{"formula": "Nb2CO2", "case": "atomically thin sheet, -2% in-plane biaxial strain", "xc": "DFT-PBE", "work function φ [eV]": 5.86}
{"formula": "In3AlSb2As2", "sg": "R3m, #160", "xc": "DFT-PBE", "ρ [g cm⁻³]": 5.069, "nearest-neighbor distance averaged over all atoms [Å]": 2.675, "a-axis length [Å]": 4.453, "c [Å]": 43.76, "average distance from the Sb site to its 4 nearest neighbors [Å]": 2.812}
{"formula": "VCl2", "sg": "C2/m, #12", "case": "biaxial ε_∥ = +0.75%, (001) plane", "xc": "PET-OMat-S+D3(BJ) (machine-learned potential)", "remark": "doubtful: it relaxed to a cell whose proportions differ from the given one's by over 8%", "strain energy [meV/atom]": 0.556, "average in-plane stress (tensile positive) [GPa]": 0.623}
{"formula": "AuAlSe2", "sg": "Pmn21", "xc": "GW (G0W0@PBEsol)", "remark": "doubtful: the k-points may have missed a band edge, or a crossing of bands", "calculated E_g [eV]": 0.88}
{"formula": "KIn2Cl3", "sg": "Immm, #71", "xc": "DFT-PBEsol", "calculated E_g [eV]": 2.00}
{"formula": "Sn4Se4TeS3", "case": "atomically thin sheet, in the unit cell of Zr4Se4TeS3", "xc": "DFT-PBEsol", "nearest-neighbor distance averaged over all atoms [Å]": 2.640, "vertical distance between the top and bottom atoms [Å]": 3.508, "average distance from the Sn site to its 6 nearest neighbors [Å]": 2.671}
{"formula": "Ga2TeSe", "sg": "P-3m1, #164", "case": "under uniaxial strain of -1.5% in the [1-100] direction", "xc": "PBE0", "calculated minimum direct band gap [eV]": 1.927, "observed": "GaTe0.5Se0.5 (alloy, monoclinic, C2/m): band gap = 1.8 eV (nanostructure, photoluminescence)"}
{"formula": "AlB6N7", "sg": "Fmm2", "case": "at 2 GPa", "xc": "r2SCAN+D3(BJ)", "electron band mass [m_0]": 0.49}
{"formula": "CdScGaC2", "sg": "P-4m2, #115", "xc": "DFT-PBEsol", "remark": "without LO-TO splitting", "maximum zone-center phonon frequency (no LO-TO splitting) [cm^-1]": 465}
{"formula": "SnGeSi6", "sg": "R3m", "xc": "DFT-PBE", "calculated E_g [eV]": 0.25}
{"formula": "MgBr2", "case": "sheet", "xc": "DFT-r2SCAN", "remark": "without LO-TO splitting", "maximum zone-center phonon frequency (no LO-TO splitting) [cm^-1]": 338}
{"formula": "NiCu2Al", "sg": "Cmmm, #65", "xc": "DFT-PBE", "formation energy per atom [eV/atom]": -0.17}
{"formula": "Ag2NiSn", "sg": "Fm-3m, #225", "xc": "DFT-PBE", "formation energy per atom [eV/atom]": 0.17}
{"formula": "rock-salt ZnS", "xc": "DFT (LDA)", "average volume per atom [Å^3/atom]": 15.4, "observed": "ZnS (10-layer polytype, P63mc): volume = 19.76 Å³/atom (diffraction)"}
{"formula": "GeBiInS4", "sg": "I-4m2, #119", "case": "at a pressure of 2 GPa", "xc": "DFT-PBE", "electronic DOS in a window of about ±0.2 eV centered on the Fermi energy [states/eV per atom]": 0.079}
{"formula": "AlIn2Ga3As6", "sg": "P31m, #157", "case": "+1.5% shear, axes [11-20] and [0001]", "xc": "DFT-HSE06", "remark": "doubtful: the step to a band edge, which was taken from another method's bands, may not hold here", "calculated minimum direct band gap [eV]": 0.909}
{"formula": "In2Cu", "sg": "Fm-3m, #225", "case": "under uniaxial strain of -0.8% in the [001] direction", "xc": "DFT-PBEsol", "electronic DOS in a window of about ±0.2 eV centered on the Fermi energy [states/eV per atom]": 0.335, "mean carrier speed at the Fermi energy [10⁵ m/s]": 12.71, "strain energy [meV/atom]": 0.533, "axial stress under uniaxial loading (tensile positive) [GPa]": -0.935}
{"formula": "GeSi7", "sg": "R3", "case": "-0.5% biaxial strain in the (0001) plane", "xc": "PET-OMAD-S (machine-learned potential)", "average volume per atom [Å^3/atom]": 18.2}
{"formula": "MgF2", "sg": "Imma", "case": "started as Imma", "xc": "PET-MAD-S 1.6 (machine-learned potential)", "average volume per atom [Å^3/atom]": 18.0, "observed": "MgF2 (P42/mnm): volume = 10.88 Å³/atom (diffraction)"}
{"formula": "ThTi2O6", "sg": "C2/c, #15", "case": "under uniaxial strain of -0.5% in the [010] direction", "xc": "r2SCAN+rVV10", "calculated minimum direct band gap [eV]": 3.814}
{"formula": "orthorhombic MgGeN2", "case": "under uniaxial strain of +2% in the [010] direction", "xc": "DFT-PBEsol", "electron band mass [m_0]": 0.24}
{"formula": "KLaZr2O6", "sg": "I-42m, #121", "xc": "MACE-MPA-0 (machine-learned potential)", "average volume per atom [Å^3/atom]": 14.3}
{"formula": "Pb5SSe4", "sg": "I4/mmm, #139", "xc": "GFN1-xTB (tight binding)", "minimum optical phonon frequency ω_min at the Γ point (imaginary modes negative) [cm^-1]": -103.4}
{"formula": "spinel MnGa2O4", "xc": "DFT-PBEsol", "remark": "doubtful", "harmonic mean of the directional hole effective masses [m_0]": 3.886}